Calculated properties

r2SCAN+rVV10 gives RaBa<sub>2</sub>TiS<sub>5</sub> (space group No. 140) an energy change ΔE on losing sulfur as a solid of 2.13 eV per S atom and a mass fraction released as S in the first step of 3.0 %.
r2SCAN predicts that KRu<sub>2</sub>Cl<sub>6</sub> (space group No. 162) has a magnetic moment of 0.11 μB/atom.
PBE predicts that ZrWZn (space group P-4m2) has a D<sub>calc</sub> of 10.57 g/cm³, a cohesion energy of 5.35 eV per atom and a density of states at the Fermi energy of 0.82 per eV per atom.
Experiment gives SrTe (Fm-3m) a smallest direct gap of 3.6 eV (optical spectroscopy). DD-RSH-CAM with spin-orbit coupling gives rock-salt SrTe (space group Fm-3m) a calculated bandgap energy of 2.61 eV.
r2SCAN gives Li2CeSe2S (space group Cmmm) a formation energy from the elements of -1.67 eV per atom.
PBE0 gives Y(CO3)F (space group P-62c) a magnetic moment of 0.00 μB/atom.
r2SCAN predicts that Be<sub>4</sub>C (space group No. 139) (no spin) has a formation energy from the elements of 0.07 eV per atom.
r2SCAN+U predicts that monoclinic double perovskite Sr<sub>2</sub>MnTeO<sub>6</sub> has a formation energy from the elements of -2.42 eV per atom.
r2SCAN predicts that Al<sub>2</sub>Si<sub>3</sub>O<sub>8</sub>F<sub>2</sub> (space group No. 8) has a mean atomic volume of 12.8 Å³/atom.
HSE06+D3 gives SiF4 (space group I-43m) a calculated bandgap energy of 10.31 eV.
r2SCAN predicts that GdTiTaO<sub>6</sub> (space group No. 149) has a largest atom-resolved magnetic moment of 6.88 μB, a net magnetization of 0.71 T and a ferromagnetic stabilization energy relative to the lowest competing magnetic order of 0.0 meV per magnetic atom.
r2SCAN gives ordered Sn<sub>0.5</sub>Ge<sub>2.5</sub>As<sub>2</sub> (space group No. 12) a B<sub>0</sub> of 23 GPa.
PBEsol predicts that U<sub>3</sub>ZrN<sub>4</sub>S<sub>2</sub> (space group No. 164) has a f → unoccupied band transition energy within Hubbard-I of 4.1 eV.
r2SCAN gives ScZrSiP (space group Pmmn) a D<sub>calc</sub> of 4.41 g/cm³, a cohesion energy of 5.73 eV per atom and a density of states at the Fermi energy of 0.405 per eV per atom.
PBE gives GdCd4O(BO3)3 (space group Cm) a calculated lowest direct bandgap of 2.09 eV.
G0W0 with spin-orbit coupling gives TlAtF<sub>6</sub> (space group No. 156) a calculated bandgap energy of 6.07 eV.
r2SCAN+rVV10 predicts that KCrVO6 (space group P21) has a magnetic moment of 0.00 μB/atom.
r2SCAN predicts that NaPt<sub>3</sub>SbTe<sub>5</sub> (space group No. 8) has a magnetic moment of 0.00 μB/atom.
r2SCAN gives KCd<sub>2</sub>InSn (space group No. 129) a mean atomic volume of 28.9 Å³/atom.
HSEsol gives Cu2HgHfTe4 (space group P31) a calculated lowest direct bandgap of 1.95 eV, a calculated band gap with SOC of 1.83 eV, a D<sub>calc</sub> of 7.32 g/cm³ and a formation energy with respect to competing phases of 39 meV/atom.
r2SCAN predicts that Sr<sub>2</sub>AuAs (space group No. 225) has a formation energy from the elements of -1.11 eV per atom.
r2SCAN+rVV10 gives LuBiO<sub>3</sub> (space group No. 62) a D<sub>calc</sub> of 10.07 g/cm³, a formation energy with respect to competing phases of 26 meV/atom and a cohesion energy of 5.74 eV per atom.
PBE gives Gd2Mg3Au5 (space group I4/m) a B<sub>0</sub> of 78 GPa.
r2SCAN predicts that LaCrN<sub>2</sub> (space group No. 129) has a formation energy from the elements of -1.13 eV per atom.